Simulation summary

Compound; Symmetry; Method; RPA equilibrium volume [Å3/atom]; expt.
NiCo3U4; R3m, rhombohedral; the RPA on the volume (on r²SCAN's orbitals); 14.77; -
WAlBaNaO6; P63mc, hexagonal; the RPA on the volume (on PBEsol's orbitals); 12.76; -
Ag2TaSbO6; C2/m; the RPA on the volume (on r²SCAN's orbitals); 14.18; -
Li2Cr2B4O12H3; P1, triclinic; the RPA on the volume (on r²SCAN's orbitals); 7.33; -
Zn3IrU2; P63/mmc, hexagonal; the RPA on the volume (on r²SCAN's orbitals); 16.81; -
OsSnNa2O6; P21/c, monoclinic; the RPA on the volume (on r²SCAN's orbitals); 11.33; -
InCs5Te4; I222, orthorhombic; the RPA on the volume (on r²SCAN's orbitals); 54.49; -
LiNa5B6O12; P1, triclinic; the RPA on the volume (on PBEsol's orbitals); 8.28; -
LaAl2 (lanthanum dialuminide); I41/amd, tetragonal; the RPA on the volume (on r²SCAN's orbitals); 25.22; -
KNaMo2O6; P4/mmm; the RPA on the volume (on PBEsol's orbitals); 11.90; -
K2Nb4O11; P1; the RPA on the volume (on r²SCAN's orbitals); 12.62; -
NaBO2 (sodium metaborate); I-42d, tetragonal; the RPA on the volume (on PBEsol's orbitals); 8.44; NaBO2 (R-3c): volume = 11.08 Å³/atom (diffraction)
Li5AsO; C2/c, monoclinic; the RPA on the volume (on r²SCAN's orbitals); 12.45; -
Ag2ZnI4 (silver zinc iodide); I-4, tetragonal; the RPA on the volume (on r²SCAN's orbitals); 34.64; -
BiInO3 (bismuth indate); R3c, rhombohedral; the RPA on the volume (on r²SCAN's orbitals); 14.37; BiInO3 (Pna21): volume = 13.99 Å³/atom (diffraction)
Tl2SnCl6 (thallium hexachlorostannate); Fm-3m, cubic; the RPA on the volume (on r²SCAN's orbitals); 26.97; volume = 27.53 Å³/atom (diffraction)
TaMgNa3O5; P-1, triclinic; the RPA on the volume (on PBEsol's orbitals); 11.34; -
IrTh3H4O4; P4/mmm, tetragonal; the RPA on the volume (on r²SCAN's orbitals); 11.96; -
B1 lithium chloride; -; the RPA on the volume (on r²SCAN's orbitals); 16.24; volume = 17.00 Å³/atom (diffraction)
AlAgI4; I-4, tetragonal; the RPA on the volume (on r²SCAN's orbitals); 38.47; -
LiFeGeO4; C2221; the RPA on the volume (on r²SCAN's orbitals); 12.97; -
BeB9O16H3; P1, triclinic; the RPA on the volume (on r²SCAN's orbitals); 7.07; -
ScSi (scandium monosilicide); Cmcm, orthorhombic; the RPA on the volume (on r²SCAN's orbitals); 18.88; -
Be17Ru2; R-3m, rhombohedral; the RPA on the volume (on r²SCAN's orbitals); 8.58; -
Ca4HfSi4O14·5H2O; P1, triclinic; the RPA on the volume (on r²SCAN's orbitals); 10.11; -
Sn3Co2Mn; Cmmm, orthorhombic; the RPA on the volume (on r²SCAN's orbitals); 17.56; -
Pd3H2; Immm, orthorhombic; the RPA on the volume (on r²SCAN's orbitals); 9.85; -
Mg2BO4H; Pnma, orthorhombic; the RPA on the volume (on r²SCAN's orbitals); 8.85; -
Cs6Te2S; I4/mmm, tetragonal; the RPA on the volume (on r²SCAN's orbitals); 52.95; -
VSrNaO4; Cmcm, orthorhombic; the RPA on the volume (on PBEsol's orbitals); 15.44; -
LaTh4N5; I4/m; the RPA on the volume (on r²SCAN's orbitals); 17.35; -
Y2CaPo4; C2/m, monoclinic; the RPA on the volume (on r²SCAN's orbitals); 36.26; -